First-principles data

With PET-MAD-S 1.6 (machine-learned potential), we obtain for CaHgCl2 (R-3m) a volume of 34.3 Å3/atom. With LDA, we obtain for KYO2 (P63/mmc) a volume of 15.1 Å3/atom. Calculations on Be2Si (Fm-3m) with HSE06 yield a volume of 12.2 Å3/atom. With LDA, we obtain for KSr3Zn2 (P4mm) a volume of 34.9 Å3/atom. With r²SCAN, we obtain for In2CO (R-3m) a volume of 14.8 Å3/atom. Calculations on Li2CdSnTeSe3 (Cm) with HISS yield a volume of 27.3 Å3/atom. With r²SCAN, we obtain for ZnTlAs3O6 (R3) a volume of 17.6 Å3/atom. With r²SCAN, we obtain for Si2Ge3C (Cm) a volume of 17.4 Å3/atom. With LDA, we obtain for Co2VSi2 (I4/mmm) a volume of 11.8 Å3/atom. Calculations on GeSiCSn (Cc) (at 5 GPa) with PBEsol yield a volume of 17.0 Å3/atom. With LDA, we obtain for beta-cristobalite silica (I-42d) a volume of 14.7 Å3/atom. Experiment gives SiO2 (P3121) a volume of 12.56 Å³/atom (diffraction). Calculations on ordered Zr0.5Ti0.5S2 (P-3m1) (biaxially strained by -0.75% in the (0001) plane) with r2SCAN+D3(BJ) yield a volume of 20.6 Å3/atom. Calculations on La2AlPb (Amm2) with r²SCAN yield a volume of 31.8 Å3/atom. With rVV10+SOC, we obtain for RaMgPH (P3m1) (biaxially strained by -0.5% in the (0001) plane) a volume of 22.9 Å3/atom. With PET-OMAD-S (machine-learned potential), we obtain for ordered SnSe0.5Te0.5 (Pmmn) a volume of 28.7 Å3/atom. With optB88-vdW, we obtain for Ra2LaSbO6 (R-3) a volume of 16.9 Å3/atom. Calculations on strontium superoxide (C2/c) with PBEsol yield a volume of 12.1 Å3/atom. Calculations on MgAl2B6 (R-3m) with LDA yield a volume of 8.5 Å3/atom. Calculations on Rb2NaRhI4Br2 (C2/m) (under an applied pressure of 4 GPa) with PET-OMat-S (machine-learned potential) yield a volume of 31.2 Å3/atom. Calculations on MnBi2 (Pnnm) with PET-OMat-S (machine-learned potential) (remark: not the ground state) yield a volume of 26.6 Å3/atom. With PBEsol, we obtain for AlGa2Ge (P4/mmm) a volume of 17.5 Å3/atom. With HISS, we obtain for Pb2CdSSe2 (Imm2) a volume of 26.0 Å3/atom. Calculations on rhombohedral nickel trifluoride (R-3c) with HSE06 yield a volume of 11.3 Å3/atom. Calculations on dihafnium nitride (Pnnm) with vdW-DF-cx yield a volume of 15.2 Å3/atom.